First-principles data

Formula	Symmetry	System	measured	Method	Result
SrBi₂O₆	P6₃/mcm	-	-	hybrid DFT (HSE06)	computed smallest direct gap 2.828 eV
(11-20) ordered Hg₀.₇₅Zn₀.₂₅Se₀.₅Te₀.₅ surface	R3m	film 4.4 angstroms in thickness	-	DFT (PBEsol)	computed smallest direct gap 1.459 eV
(001) CsYbI₃ surface	Pnma	film 12.5 angstroms in thickness	-	DFT (r2SCAN)	computed smallest direct gap 1.203 eV
(100) ordered PbS₀.₂₅Se₀.₇₅ surface	P2₁/m	film 8.6 angstroms in thickness	-	hybrid DFT (HSE06)	computed smallest direct gap 1.791 eV
CaYAgS₃	P2₁/m	-	-	DFT (r2SCAN)	computed smallest direct gap 1.397 eV
(11-20) LiO surface	P-6m2	film 7.8 angstroms in thickness	bulk LiO (P63/mmc): optical gap = 3.0 eV (powder, 295 K, UV/Vis diffuse reflectance)	r2SCAN+D4	computed smallest direct gap 2.538 eV
matlockite-type BaFI	-	-	-	BLYP	computed smallest direct gap 3.984 eV
HBiSe2O6	Cc	sheet, 1 layer	-	HSEsol+SOC	computed smallest direct gap 4.397 eV; hole mass (harmonic mean over directions) 2.014 m_e
(10-10) SrTe surface	P6₃/mmc	film 8.0 angstroms in thickness	bulk SrTe (Fm-3m): smallest direct gap = 3.6 eV (optical spectroscopy)	HISS+SOC	computed smallest direct gap 2.956 eV
ordered GaTe₀.₂₅Se₀.₂₅S₀.₅	Pm	nanosheet, 3L	-	HISS	computed smallest direct gap 2.135 eV
W3Mo2S5Se5	Cm	sheet, 1 layer	-	optB88-vdW	computed smallest direct gap 1.634 eV
(010) BaCF surface	C2/m	film 4.3 angstroms in thickness	-	hybrid DFT (HSE06)	computed smallest direct gap 4.235 eV
(100) BeAg₂SnS₄ surface	I-42m	film 10.5 angstroms in thickness	-	mBEEF	computed smallest direct gap 1.240 eV
(11-20) CsMgTlCl₆ surface	P312	film 13.3 angstroms in thickness	-	HISS+SOC	computed smallest direct gap 3.762 eV
(11-20) MgSn₂As₂ surface	R-3m	film 8.1 angstroms in thickness	-	DFT (r2SCAN)	computed smallest direct gap 0.240 eV
CsBrF6	R-3m	(11-20) surface, 5.8 Å film	-	DFT (r2SCAN)	computed smallest direct gap 4.269 eV
(11-20) CdO surface	P6₃/mmc	film 9.6 angstroms in thickness	bulk CdO (Fm-3m): smallest direct gap = 2.2 eV	hybrid DFT (HSE06)	computed smallest direct gap 1.878 eV
Ca3W2N6	-	(101) film, about 8 Å thick (on the ordered crystal's own axes), with As for the outermost N	-	DFT (PBEsol)	computed smallest direct gap 0.646 eV
(11-20) Y₂NiZnO₆ surface	R-3	film 5.4 angstroms in thickness	-	r2SCAN+rVV10	computed smallest direct gap 0.674 eV
As₂OS₂	P1	-	-	GW (G0W0 from PBEsol)	computed smallest direct gap 2.142 eV
monoclinic Sr₂ScSbO₆	-	-	-	hybrid DFT (HSE06)	computed smallest direct gap 5.797 eV
NaGeBiTe3	P3m1	(11-20) surface, 4.3 Å film	-	HISS	computed smallest direct gap 2.156 eV
PbF₃	-	thin (001)-oriented layer, thickness ≈ 9 Å, Br substituted for the outermost F	-	HISS	computed smallest direct gap 3.929 eV
AuAsO₃	C2/m	-	-	HISS+SOC	computed smallest direct gap 0.826 eV; hole mass (harmonic mean over directions) 0.826 m_e
La₂OS₂	-	thin (010)-oriented layer, thickness: approx. 8 Å, indexing: ordered cell, substitution: Se for outermost S	-	HISS	computed smallest direct gap 2.841 eV
(110) Ag₂CdGeSe₂Te₂ surface	Fmm2	film 6.1 angstroms in thickness	-	DFT (PBEsol)	computed smallest direct gap 0.994 eV
Sr₂TiPtO₆	I4/m	-	-	HISS	computed smallest direct gap 3.524 eV
FrNa2SbS4	I-42m	(100) surface, 7.3 Å film	-	DFT (r2SCAN)	computed smallest direct gap 2.732 eV
La2YCu3O6	C2/m	(110) surface, 10.8 Å film	-	DFT (r2SCAN)	computed smallest direct gap 2.591 eV
(110) α-LiMgN surface	F-43m	film 3.5 angstroms in thickness	bulk LiMgN (alloy, Fm-3m): band gap = 3.3 eV	GW (G0W0 from r2SCAN)	computed smallest direct gap 2.653 eV
Na₃Tl₂Br₅	C2/m	-	-	HSE03+SOC	computed smallest direct gap 3.858 eV
(010) Cd₂HgS₂Te surface	Imm2	film 12.9 angstroms in thickness	-	HISS	computed smallest direct gap 1.644 eV